Within DFT-LDA, the (110) surface plane of Ge (Ia$\bar{3}$, no. 206) (slab thickness 9.7 Å, H-passivated) is found to have an E$_{surf}$ with the bulk solid and H$_{2}$ molecules as reference states of 0.307 J m⁻².
The (0001) surface plane of Pd$_{3}$Zn (P6$_{3}$/mmc, no. 194) (slab thickness = 6.8 Å) was studied in PET-MAD-S 1.6 (machine-learned potential), where its surface energy σ equals 1.42 J m⁻².
The (10$\bar{1}$0) surface plane of MgZn2-type KAu$_{2}$ (slab thickness = 10.0 Å) was studied in CHGNet 0.3.0 (machine-learned potential), where its surface energy σ equals 0.14 J m⁻².
Within WC, the (010) surface plane of Cd$_{2}$Hg$_{3}$ZnTe$_{6}$ (Cm, no. 8) (slab thickness = 13.5 Å) (remark: doubtful: it includes the strain energy of another functional's geometry) is found to have a surface energy σ of 0.24 J m⁻².
Within WC, the (110) surface plane of InP (slab thickness = 14.5 Å) is found to have an electron affinity χ of 4.18 eV. Experimentally, the (110) surface of InP (F-43m) has an electron affinity of 4.4 eV ((110) face, derived from the photoelectric threshold).
Within MACE-MPA-0+D3(BJ) (machine-learned potential), a 2D sheet of LiO$_{4}$I (I4$_{1}$/a, no. 88) (number of layers: 2) is found to have an energy of cleavage of 0.30 J m⁻².
Within HSE06@PBE, the (11-20) surface of GaAlN2 (P3m1) (4.7 Å film) is found to have a calculated band gap E$_{g}$ of 2.85 eV.
Within PW91, SiTeS (I2$_{1}$2$_{1}$2$_{1}$, no. 24) is found to have an effective mass of electrons of 0.52 m_e.
Cs$_{2}$Pb$_{2}$Cl$_{5}$F (Amm2, no. 38) was studied in PBEsol+D3(BJ) (remark: doubtful: it includes the strain energy of another functional's geometry), where its E$_{mix}$ (ref. CsPbF$_{3}$ and CsPbCl$_{3}$, both Amm2) equals -1.282 meV per atom.
The (110) surface plane of rock-salt BaTe (Fm$\bar{3}$m, no. 225) (slab thickness = 7.5 Å) was studied in GGA-PBE, where its calculated min. direct gap equals 0.907 eV.
A neutral missing nitrogen atom (V$_{\mathrm{N}}$) (site 2 of 2) in beta-Sn$_{3}$N$_{4}$ (P6$_{3}$/m, no. 176) (28-site supercell, μ_N at the N-rich limit) was studied in PET-OMat-S (machine-learned potential), where its defect formation enthalpy ΔH$_{f}$ equals 0.80 eV.
Within DFT-LDA, a 2D sheet of InSe (R3m, no. 160) (number of layers: 3) is found to have an ionization potential (IP) of 5.69 eV.
Within GGA-PBEsol, a neutral Ti-on-Li antisite in Li2TiO3 (Immm) (30-atom cell, from the pure elements) is found to have a defect formation enthalpy ΔH$_{f}$ of -0.62 eV.
Within GGA-PBE, NaAg$_{3}$Li$_{4}$S$_{4}$ (P$\bar{4}$3m, no. 215) is found to have an E$_{form}$ of -0.79 eV/atom.
Within MACE-MPA-0+D3(BJ) (machine-learned potential), a 2D sheet of CrMn$_{2}$O$_{6}$ (Cmce, no. 64) (1L) is found to have an energy of cleavage of 0.23 J m⁻².
Within PET-OMat-S (machine-learned potential), the (010) surface plane of SnGe$_{5}$ (Imm2, no. 44) (slab thickness 12.4 Å, H-passivated) is found to have an E$_{surf}$ with the bulk solid and H$_{2}$ molecules as reference states of 0.266 J m⁻².
Within PET-MAD-S 1.6 (machine-learned potential), the (110) surface plane of beta-Zn$_{2}$V$_{2}$O$_{7}$ (C2/m, no. 12) (slab thickness = 15.1 Å) is found to have a surface energy σ of 0.49 J m⁻².
The (11$\bar{2}$0) surface plane of L11 NiCu (R$\bar{3}$m, no. 166) (slab thickness = 4.9 Å) was studied in RPBE (remark: doubtful), where its spin polarization near E$_{F}$ equals -66.20 % and its highest spin magnetic moment among all atomic sites equals 0.532 Bohr magnetons.
Within r2SCAN+rVV10, a sheet of CrSBr (Pmmn) (2 layers) is found to have a highest spin magnetic moment among all atomic sites of 3.013 Bohr magnetons.
Within GGA-PBEsol, ZnIn$_{2}$Se$_{4}$ (Aem2, no. 39) (remark: doubtful) is found to have a harmonic mean of the directional hole effective masses of 0.275 m_e.
The (100) surface of K5Sr2Bi3 (I4/mmm) (5.7 Å film) was studied in GGA-PBEsol, where its surface energy σ equals 0.27 J m⁻².
Within WC, the (010) surface of AuCu3Sn4 (C2/m) (6.3 Å film) is found to have a density of states within about 0.2 eV of the Fermi energy of 0.486 states/eV per atom.
Within AM05, the (10$\bar{1}$0) surface plane of Li$_{2}$RhPtGa$_{4}$ (R$\bar{3}$m, no. 166) (slab thickness = 6.3 Å) is found to have a density of states within about 0.2 eV of the Fermi energy of 0.457 states/eV per atom.
Within GGA-PBE, the (10$\bar{1}$0) surface plane of CrFeTe$_{2}$ (P$\bar{3}$m1, no. 164) (slab thickness = 13.9 Å) is found to have a density of states within about 0.2 eV of the Fermi energy of 0.750 states/eV per atom, a spin polarization near E$_{F}$ of 12.85 % and a highest spin magnetic moment among all atomic sites of 3.274 Bohr magnetons.
Ba$_{2}$SrCl$_{6}$ (P$\bar{6}$2m, no. 189) was studied in PBE+D4, where its effective mass of electrons equals 0.57 m_e.
The (11$\bar{2}$0) surface plane of CdHgSSe (R3m, no. 160) (slab thickness = 4.3 Å) was studied in GGA-PBE, where its ionization potential (IP) equals 5.69 eV.
BiSb$_{3}$Se$_{3}$Te$_{3}$ (Cm, no. 8) was studied in PET-OMat-S (machine-learned potential), where its bulk elastic modulus equals 17 GPa.
Within GGA-PBE, the (100) surface of bridgmanite (MgSiO3) (Pnma) (4.9 Å film) (remark: doubtful: it includes the strain energy of another functional's geometry) is found to have a surface energy σ of 1.12 J m⁻².
cubic perovskite BaNbO$_{3}$ (Pm$\bar{3}$m, no. 221) was studied in GGA-PBEsol, where its ρ equals 6.810 g/cm^3, its mean NN distance equals 2.208 Å and its mean separation ⟨d⟩ between barium and its 12 closest neighbors equals 2.884 Å.
HfTa$_{2}$Mo$_{2}$C$_{5}$ (C2/m, no. 12) was studied in GGA-PBE, where its cell volume per atom equals 11.2 Å³ per atom.
The (010) surface plane of WMo$_{2}$ (Fmmm, no. 69) (slab thickness = 4.4 Å) was studied in GGA-PBEsol, where its surface energy σ equals 3.16 J m⁻².
Within GGA-PBEsol, the (11-20) surface of ScTaC2 (R-3m) (9.6 Å film) (remark: doubtful: it includes the strain energy of another functional's geometry) is found to have a surface energy σ of 3.44 J m⁻².